First-principles data

Compound & Symmetry & Case & lab value & Method & Result \\
\hline
C28H14Cl2N4 & #2 & - & volume 11.19 Å³/atom (274 K, diffraction) & rev-vdW-DF2 & cell volume per atom 11 Å³ per atom \\
In2Ga4SeS5 & Cm & +3.6% shear strain between [010] and [100] & - & r2SCAN+D3(BJ) & mean NN distance 2.385 Å; min. In–1NN distance 2.490 Å; maximum distance from In to its first-shell neighbors 2.604 Å \\
Ba4Hf3RuO12 & #123 & - & - & SevenNet-0 (machine-learned potential) & formation energy from the elements -3.0 eV atom⁻¹ \\
HfZrVTe6 & #146 & - & - & DFT (LDA) & theoretical band-gap energy 0.0 eV \\